Computed values

1. Zr2Al [No. 140], (001) biaxial strain, ε = -0.5%: WC N(E) within ~0.2 eV of EF 1.107 states/eV per atom
2. ScInN2 [R-3m], -0.75% biaxial strain in the (0001) plane: PET-OMat-S+D3(BJ) (machine-learned potential) (remark: without LO-TO splitting) highest-frequency Γ mode without LO–TO splitting 578 cm-1
3. HfTiB2 [No. 26]: PET-OMat-S (machine-learned potential) cell volume per atom 12 A^3/atom
4. cubic double perovskite Sr2CrMoO6: r2SCAN meta-GGA cell volume per atom 12 A^3/atom
5. Mg2SSe [No. 115], +1.6% [001] uniaxial strain, lateral dimensions fixed: r2SCAN+D3(BJ) calculated Eg^dir 3.459 eV
6. NbSi4C3Ge2 [No. 156]: GGA-PBEsol N(E) within ~0.2 eV of EF 0.386 states/eV per atom
7. germanium(II) oxide [No. 225]: MACE-MPA-0 (machine-learned potential) cell volume per atom 14 A^3/atom
8. wolframite indium tantalate: DFT-LDA (remark: doubtful: it includes the strain energy of another functional's geometry) formation enthalpy -2.7 eV per atom
9. LaReFeSi2 [Imma]: GGA-PBE formation enthalpy -0.5 eV per atom
10. PbSi3C4 [No. 215]: GGA-PBEsol harmonic average of the effective mass of holes over crystal directions 0.616 mₑ, shear modulus (VRH average) 133.9 GPa, Young's modulus (Voigt–Reuss–Hill average) 324.5 GPa, frequency of the highest optical mode at Γ in the computed cell 745.2 cm-1, configurational energy (Amm2 ordering taken as zero) -32.27 meV/atom
11. In5PAs2Sb2 [R3m], +3% biaxial strain in the (0001) plane: GGA-PBE cell volume per atom 33 A^3/atom
12. rhombohedral cesium lead trifluoride: TPSS cell volume per atom 23 A^3/atom [measured: volume 21.84 Å³/atom (diffraction)]
13. Ni3Sb [No. 225], in the Ni3Al lattice: GGA-PBEsol N(E) within ~0.2 eV of EF 0.549 states/eV per atom, average vF 5.998 10⁵ m/s, largest atomic spin magnetic moment 0.000 μB
14. WNbSe4 [No. 187]: rev-vdW-DF2 formation enthalpy -0.7 eV per atom
15. TaRe2Mo2P5 [No. 38], at p = 2.5 GPa: DFT-LDA N(E) within ~0.2 eV of EF 0.521 states/eV per atom
16. cubic perovskite strontium zirconium oxide: GGA-PBEsol me* 0.50 mₑ